compound  symmetry  system  theory  remark  result  experimental value
europium diselenide  I4/mcm  -  r2SCANh  -  a 6.395 Å; c lattice constant 7.795 Å  a = 6.396, c = 7.859 Å (tetragonal, single crystal, 273 K, single-crystal X-ray diffraction)
calcite-type FeBO3  R-3c  -  r2SCAN0  -  formation energy from the elements -2.4 eV atom⁻¹  -
2H-tin disulfide  P3̄m1  -  HSE  the highest polar mode's  TO phonon frequency at Γ 355 cm^-1  -
cadmium telluromolybdate  P4̄2₁m  -  r2SCAN+rVV10  -  a 5.261 Å; c lattice constant 8.991 Å  a = 5.284 Å (tetragonal)
γ-titanium aluminide  P4/mmm  -  optB86b-vdW  -  orientation-averaged shear modulus G 70.7 GPa; polycrystalline Young's modulus E 177 GPa; ν (polycrystalline) 0.250; elastic stiffness c11 207 GPa; elastic stiffness c12 61.0 GPa; elastic stiffness c13 88.1 GPa  TiAl (γ, P4/mmm): shear modulus = 75.7 GPa (298 K), Young's modulus = 175 GPa, Poisson's ratio = 0.238
orthorhombic holmium cobaltite  -  -  vdW-DF-cx  4f levels left out  calculated lowest direct bandgap 0.39 eV  -
Ni3Sn-type CdMg₃  -  -  OFR2  -  a 6.200 Å; c lattice constant 5.001 Å  a = 6.26, c = 5.07 Å (D0_19, phase below 160 °C)
chalcopyrite CuGaS2  I-42d  -  GGA-PBEsol  -  elastic stiffness c33 120 GPa; elastic stiffness c44 52.7 GPa; elastic stiffness c66 53.3 GPa  -
blue vitriol (CuSO₄·5H₂O)  -  -  BEEF-vdW  -  spin moment per Cu atom 0.69 μ_B  -
L12 Pt₃Co  -  -  GGA-PBE  -  orientation-averaged shear modulus G 91.2 GPa; polycrystalline Young's modulus E 242 GPa; ν (polycrystalline) 0.326; elastic stiffness c11 322 GPa; elastic stiffness c12 186 GPa; elastic stiffness c13 186 GPa  C11 = 297 GPa (L12 ordered (Cu3Au type), single crystal, 300 K, inelastic neutron scattering)
InAlP2  I-42d  on the r2SCAN structure  DD-r2SCANH with spin-orbit coupling  -  calculated lowest direct bandgap 2.54 eV  Al0.5In0.5P (alloy, F-43m): smallest direct gap = 2.61 eV (film, 6e+17 carriers per cm³, p-type cladding layer in laser structure, photoreflectance)
CuLa₃GeSe₇  P6₃  -  HSEsol  -  calculated bandgap energy 2.1 eV  band gap = 2.0 eV (hexagonal, approximate value)
C40 tantalum disilicide  -  -  LAK  -  formation energy from the elements -0.4 eV atom⁻¹  formation enthalpy = -115.9 kJ/mol (298 K)
Re2C  P63/mmc  -  RPBE  -  formation energy from the elements 0.0 eV atom⁻¹  -
calcium dialuminate  C2/c  -  HSE  -  calculated bandgap energy 5.8 eV  -
Ni2Mo3O8  P63mc  -  rev-vdW-DF2  -  formation energy from the elements -1.7 eV atom⁻¹  -
NaCl-type thulium monotelluride  -  4f electrons in the valence  BLYP  -  a 6.456 Å  a = 6.354 Å (rocksalt)
D03-ordered triiron aluminide  -  -  optB88-vdW  -  orientation-averaged shear modulus G 72.0 GPa; polycrystalline Young's modulus E 191 GPa; ν (polycrystalline) 0.323; elastic stiffness c11 215 GPa; elastic stiffness c12 162 GPa; elastic stiffness c13 162 GPa  Young's modulus = 141 GPa, C11 = 179 GPa (sound velocities), C12 = 131 GPa (sound velocities)
hcp Mg  P63/mmc  -  SCAN  without LO-TO splitting  highest phonon wavenumber at q = 0 (without LO–TO splitting) 241 cm^-1  highest zone-centre phonon = 7.23 THz (hcp, 290 K, Γ3+ mode, from force-constant fit to measured phonon data)
lithium azide  C2/m  -  r2SCANh  -  calculated lowest direct bandgap 5.44 eV  -
PbTaSe2  P-6m2  -  SCAN  -  a 3.450 Å; c lattice constant 9.396 Å  a = 3.45, c = 9.35 Å (alpha phase, hexagonal, X-ray diffraction)
hafnium nickel tin half-Heusler  -  -  r2SCAN0  -  orientation-averaged shear modulus G 94.4 GPa; polycrystalline Young's modulus E 233 GPa; ν (polycrystalline) 0.235; elastic stiffness c11 283 GPa; elastic stiffness c12 78.2 GPa; elastic stiffness c13 78.2 GPa  shear modulus = 65.9 GPa (half-Heusler, isotropic polycrystal, printed as c44, RUS), Young's modulus = 161.1 GPa (half-Heusler, polycrystal, RUS), Poisson's ratio = 0.223 (half-Heusler, polycrystal, hot-pressed)
monoclinic double perovskite NbInSr₂O₆  -  -  r2SCAN0  -  calculated bandgap energy 6.6 eV  -
Mn₂BaP₂  I4/mmm  -  LAK  -  a 4.102 Å; c lattice constant 13.360 Å  a = 4.037, c = 13.061 Å
Mn₂SrAs₂  P3̄m1  -  GGA-PBE  in its own antiferromagnetic order  net spin moment 0.0 μB per atom  -
skutterudite rhodium triantimonide  -  -  BEEF-vdW  -  orientation-averaged shear modulus G 48.3 GPa; polycrystalline Young's modulus E 121 GPa; ν (polycrystalline) 0.247; elastic stiffness c11 157 GPa; elastic stiffness c12 40.9 GPa; elastic stiffness c13 40.9 GPa  -
palladium hydride  Fm3̄m  -  r²SCAN  -  elastic stiffness c33 211 GPa; elastic stiffness c44 63.7 GPa; elastic stiffness c66 63.7 GPa  -
rock-salt lithium bromide  Fm3̄m  -  r²SCAN  -  compression modulus 28 GPa  bulk modulus = 23.8 GPa (NaCl structure, 298 K, adiabatic)
C14 Os₂Y  P6₃/mmc  -  RPBE  -  net spin moment 0.0 μB per atom  -
bismuth telluroiodide  P3m1  on the r2SCAN+rVV10 structure  r2SCAN+rVV10 with independent particles and G0W0's gap  -  ε_inf 10.8  electronic permittivity = 19 (in the basal plane)
cubic perovskite rubidium cobalt fluoride  -  -  GGA-PBEsol  -  highest Γ-point phonon frequency including LO-TO splitting 446 cm^-1  -
manganese phosphorus triselenide  R3̄  -  BEEF-vdW  -  spin moment per Mn atom 4.34 μ_B  ordered moment = 3.6 μB (for Mn, 1.5 K, neutron powder diffraction)